Computed values

[DFT (PBEsol)] VW (Amm2): calculated band gap = 0.00 eV
[AM05] TiNiCuIn (F-43m): calculated band gap = 0.00 eV
[HSE06 hybrid DFT] LaPtSb (No. 194): calculated band gap = 0.00 eV
[r²SCANh] Fr3Cs3H2F4 (C2/m): calculated band gap = 3.88 eV
[N12] anatase-type zirconia, at 12 GPa: calculated band gap = 4.16 eV [experimental value: ZrO2 (phase not stated) at ambient pressure: band gap = 5.8 eV]
[DD-PBE0] Ba2STe (P4/mmm): calculated band gap = 2.79 eV
[PBEsol+DMFT] Y₂MnZnC (No. 123): calculated band gap = 0.00 eV
[DFT-LDA] CuRh₄Ti₅ (No. 123): calculated band gap = 0.00 eV
[HSE06 hybrid DFT] AgNiSn (P42/mmc): calculated band gap = 0.00 eV
[HSE06 hybrid DFT] MgPb₃SeTe₃ (No. 160): calculated band gap = 1.06 eV
[HSE06 hybrid DFT] TiSnO₄ (No. 119), (001)-plane biaxial strain: +1.5%: calculated band gap = 3.83 eV
[DD-PBE0] GaAlSb₂ (No. 25): calculated band gap = 0.87 eV
[r²SCAN+SOC] Lu₂AsBi (No. 166), (0001)-plane biaxial strain: +2.4%, cell clamped out of plane: calculated band gap = 0.00 eV
[GW (G0W0 from r²SCAN)] Ga₂SeTe₂ (No. 9), (010)-plane biaxial strain: -1.5%: calculated band gap = 2.09 eV [experimental value: unstrained Ga2SeTe2 (defect zincblende with ordered vacancy planes, F-43m): band gap = 1.22 eV (optical transmission and reflectance)]
[r2SCAN meta-GGA] half-Heusler ScPtSb (No. 216): calculated band gap = 0.78 eV
[HSE06 hybrid DFT] KGeNO (No. 59): calculated band gap = 2.78 eV
[HSE06+D3(BJ)] InGaSSe (No. 8), (001)-plane biaxial strain: -2.25%, cell clamped out of plane: calculated band gap = 2.08 eV
[DFT (PBEsol)] Mg₃Y₂O₆ (No. 160): calculated band gap = 2.21 eV
[DFT (PBEsol)] Ca3Al (P-6m2): calculated band gap = 0.00 eV
[HSE06 hybrid DFT] CuAl2-type Ta₂Ni (No. 140), (100)-plane biaxial strain: -1%: calculated band gap = 0.00 eV [experimental value: unstrained Ta2Ni (C16, I4/mcm): band gap = 0 eV (a metal, no gap)]
[HSE06 hybrid DFT] TiAuZnGa (No. 47): calculated band gap = 0.00 eV
[HISS] BaScSe₂ (No. 166): calculated band gap = 0.00 eV
[HSE06 hybrid DFT] magnesium cyanamide (No. 166), ε_[0001] = +3%, uniaxial: calculated band gap = 4.74 eV
[LC-ωPBE] MgCd5Se2Te4 (P3m1): calculated band gap = 5.67 eV
[HSE06 hybrid DFT] CaMgPtGaO₆ (No. 146): calculated band gap = 0.00 eV
[BLYP] ZrRhP (No. 216): calculated band gap = 1.41 eV
[HSE06 hybrid DFT] magnesium oxide (No. 36): calculated band gap = 5.18 eV [experimental value: MgO (Fm-3m): band gap = 7.8 eV (direct)]
[HSE06 hybrid DFT] CsBa₂O₆I (No. 146): calculated band gap = 4.14 eV
[HISS] Ti₂GaO (No. 160): calculated band gap = 0.00 eV
[DFT-LDA] KZrF₅ (No. 71), (001)-plane biaxial strain: -1.5%: calculated band gap = 6.03 eV
[r²SCAN+SOC] TiZrGe (No. 139), using the TiVGe cell parameters: calculated band gap = 0.00 eV
[HSE06 hybrid DFT] Sc₂InTe (No. 160): calculated band gap = 0.00 eV